Simulation summary

compound; symmetry; case; measured; functional; result
Cu1 Rh5; P4/mmm, no. 123; at 12 GPa; -; r²SCAN; "unit-cell edge length a 2.655 Å; cell parameter along the c axis 10.93 Å; density 12.45 g/cm^3; mean NN distance 2.601 Å; minimum first-shell distance around Cu 2.565 Å; d_max from Cu to its first coordination shell 2.655 Å"
Al1 Gd1 O3; R-3c, no. 167; -; Al1 Gd1 O3 (perovskite, Pnma): density 7.44 g/cm³ (from unit-cell volume); GGA-PBEsol; "unit-cell edge length a 5.284 Å; cell parameter along the c axis 12.70 Å; density 7.538 g/cm^3; mean NN distance 1.969 Å"
tetragonal YC2; -; -; a = 3.664, c = 6.169 Å (diffraction), density 4.53 g/cm³ (tetragonal, theoretical); r²SCAN; "unit-cell edge length a 3.676 Å; cell parameter along the c axis 6.184 Å; density 4.487 g/cm^3; mean NN distance 1.677 Å; minimum first-shell distance around C 1.293 Å; d_max from C to its first coordination shell 1.293 Å"
Ag2 Cl6 Te1; R-3, no. 148; -; -; r2SCAN+D3(BJ); "unit-cell edge length a 6.774 Å; cell parameter along the c axis 17.13 Å; density 4.069 g/cm^3; mean NN distance 2.587 Å"